DFT results

CuAuNiSn2 (space group P3m1)
functional: HSE06
volume: 18 Å³/atom

CuPN2 (space group I-42d)
functional: mBJ
calculated smallest direct gap: 2.631 eV

AgRhSi2 (space group P21/m, No. 11)
functional: HSEsol
volume: 15 Å³/atom

PtTe2 (space group P-3m1), +2% biaxial strain in the (0001) plane, other dimensions held
functional: HSE12s
calculated band gap: 0.0 eV
lab value: PtTe2 (1T monolayer, P-3m1): band gap 0.51 eV (monolayer, film, scanning tunneling spectroscopy)

HfMoSn2Se8 (space group C2/m, No. 12), (010) plane strained biaxially by -1.5%
functional: HSE06
largest spin moment on one atom: 1.692 μB

VSb3N5 (space group Cm, No. 8)
functional: r²SCAN
mean distance from the Sb site to its 6 nearest neighbours: 2.570 Å

Pb4SSe2Te (space group C2/m, No. 12), (001) plane strained biaxially by +1.5%
functional: HSE06
remark: doubtful: the step to a band edge, which was taken from another method's bands, may not hold here
calculated band gap: 0.9 eV

sulphur (space group Cmcm, No. 63), at 3 GPa
functional: PET-MAD-S 1.6+D3(BJ) (machine-learned potential)
volume: 21 Å³/atom
lab value: S (Fddd) at ambient pressure: volume 25.76 Å³/atom (298 K, diffraction)

Ca4Ni4Si3Ge (space group R3, No. 146)
functional: LDA
volume: 18 Å³/atom

Na2NiH4 (space group I4/mmm)
functional: PBEsol
remark: doubtful
transverse speed of sound in a polycrystal: 3.291 km/s
elastic Debye temperature: 508.7 K

MgFePd6 (space group P4/mmm), +1% biaxial strain in the (001) plane
functional: PBEsol
lattice constant a: 3.904 Å
lattice constant c: 7.602 Å
density: 10.30 g/cm³
mean distance to the nearest neighbour: 2.699 Å
shortest distance from Pd to its first shell of neighbours: 2.679 Å
longest distance from Pd to its first shell of neighbours: 2.771 Å

YMnRuGe2 (space group I-4m2)
functional: PBEsol
volume: 17 Å³/atom

KTiTe2 (space group R3m, No. 160)
functional: LDA
remark: doubtful
volume: 27 Å³/atom

TiNb5NiPt (space group Pmm2, No. 25), (100) plane strained biaxially by -1.5%
functional: HSE06
density of states within about 0.2 eV of the Fermi level: 0.473 states/eV per atom
energy relative to the unstrained cell: 9.933 meV/atom
mean in-plane stress, positive in tension: -6.827 GPa

AgNa2VSe4 (space group I-42m, No. 121), fixed KNa2VSe4 cell
functional: HSE06
calculated band gap: 1.3 eV

Sc5Co4Sb (space group P4/mmm, No. 123), spins antiparallel between neighbouring (110) planes
functional: HSE06
magnetic moment: 0.0 μB/atom